Q: What does DFT (r2SCAN) give for Si6C3Sn2Ge (space group Cm)?
A: The atomic volume is 17 Å³ per atom.

Task: estimate the DFT (PBEsol) result for Nb3V (space group Pmma).
Answer: atomic volume 16 Å³ per atom

Task: estimate the SCAN result for CuAu-ordered AlGaAs2 (space group P-4m2).
Answer: atomic volume 23 Å³ per atom

Task: estimate the DFT (PBE) result for AlSb (space group F-43m).
Answer: atomic volume 30 Å³ per atom
As measured, it has a volume of 28.86 Å³/atom (diffraction).

Q: What does SevenNet-0+D3(BJ) (machine-learned potential) give for CdZn4MgO6 (space group C2)?
A: The atomic volume is 13 Å³ per atom.

Task: estimate the PET-OMAD-S (machine-learned potential) result for Ti8Al2C3N3 (space group P3m1).
Answer: atomic volume 11 Å³ per atom

Task: estimate the DFT (r2SCAN) result for Ba4ZrTiSn2O12 (space group I4/mmm).
Answer: atomic volume 14 Å³ per atom

Q: What does DFT (PBEsol) give for Zn3Mg5S6SeTe (space group Cm)?
A: The atomic volume is 23 Å³ per atom.